{"compound": "A15 V3Ge", "space_group": "Pm-3n", "method": "OFR2", "spin moment of V [μB]": 0.05}
{"compound": "A15 V3Ga", "space_group": "Pm-3n", "method": "DFT-HSE06", "spin moment of V [μB]": 1.79}
{"compound": "V4O7", "space_group": "P-1", "method": "r2SCAN+D4", "spin moment of V [μB]": 1.28}
{"compound": "V6BaO11", "space_group": "P63/mmc", "method": "vdW-DF3-opt2", "spin moment of V [μB]": 1.13}
{"compound": "A15 V3Si", "method": "PBE0", "spin moment of V [μB]": 0.00}
{"compound": "AlV4S8", "space_group": "F-43m", "method": "vdW-DF3-opt2", "spin moment of V [μB]": 0.17}
{"compound": "A15 SnV3", "method": "DFT-HSE06", "spin moment of V [μB]": 2.00}
{"compound": "V2CAs MAX phase", "method": "optB86b-vdW", "spin moment of V [μB]": 0.00}
{"compound": "Co3V", "space_group": "P63/mmc", "method": "vdW-DF3-opt2", "spin moment of V [μB]": 0.00, "spin moment of Co [μB]": 0.00}
{"compound": "VCl3", "space_group": "R-3", "method": "revTPSS", "remark": "it relaxed far from the starting structure", "spin moment of V [μB]": 1.69}
{"compound": "D022 VPt3", "space_group": "I4/mmm", "method": "DFT (LDA)", "spin moment of V [μB]": 0.00, "spin moment of Pt [μB]": 0.00, "experiment": "VPt3 (phase not stated): ordered moment = 1 μB (for V, 1.7 K, atomically ordered)"}
{"compound": "V5Ge3", "space_group": "I4/mcm", "method": "PBE+D3", "spin moment of V [μB]": 0.00}
{"compound": "lacunar spinel V4GaS8", "space_group": "F-43m", "method": "DFT-PBEsol", "spin moment of V [μB]": 0.11, "experiment": "V4GaS8 (rhombohedral lacunar spinel, R3m): ordered moment = 0.22 μB (for V, 1.5 K, powder neutron diffraction)"}
{"compound": "VNaSi2O6", "space_group": "C2/c", "method": "MS2", "spin moment of V [μB]": 1.50}
{"compound": "Ru2VSi", "space_group": "Fm-3m", "method": "vdW-DF3-opt2", "spin moment of V [μB]": 0.78}
{"compound": "layered LiVO2", "space_group": "R-3m", "method": "DFT-HSE06", "spin moment of V [μB]": 1.49}
{"compound": "VOCl", "space_group": "Pmmn", "method": "PBE0", "spin moment of V [μB]": 1.52, "experiment": "ordered moment = 1.48 μB (orthorhombic, for V, 4 K)"}
{"compound": "C40 VSi2", "space_group": "P6422", "method": "optB88-vdW", "spin moment of V [μB]": 0.00}
{"compound": "lacunar spinel GaV4Se8", "space_group": "F-43m", "method": "BLYP", "spin moment of V [μB]": 1.20}
{"compound": "Magnéli phase V5O9", "method": "SCAN", "spin moment of V [μB]": 1.33}
{"compound": "rocksalt VN", "method": "SCAN", "spin moment of V [μB]": 1.11}
{"compound": "Au2V", "space_group": "Cmcm", "method": "DFT-PBE", "spin moment of V [μB]": 1.93}
{"compound": "V5Si3", "space_group": "I4/mcm", "method": "DFT-HSE06", "spin moment of V [μB]": 0.00}
{"compound": "cubic Laves phase V2Hf", "method": "vdW-DF2", "spin moment of V [μB]": 0.00}
{"compound": "D022 Al3V", "method": "revPBE+D3", "spin moment of V [μB]": 0.00}
{"compound": "Rh2VSn", "space_group": "I4/mmm", "method": "BEEF-vdW", "spin moment of V [μB]": 1.35}
{"compound": "Heusler Ni2VSn", "space_group": "Fm-3m", "method": "DFT (LDA)", "spin moment of V [μB]": 0.00}
{"compound": "VLaI5O16", "space_group": "P21/c", "method": "r2SCAN+D4", "spin moment of V [μB]": 0.70}
{"compound": "Sr2(VO)3(SeO3)5", "space_group": "Pnma", "method": "DFT-PBEsol", "spin moment of V [μB]": 0.64}
{"compound": "C15 V2Zr", "method": "B3LYP", "spin moment of V [μB]": 1.72}
{"compound": "NaV2O4", "space_group": "C2/c", "method": "revPBE", "spin moment of V [μB]": 1.15}
{"compound": "Ru2VGe", "space_group": "Fm-3m", "method": "SCAN", "spin moment of V [μB]": 0.97}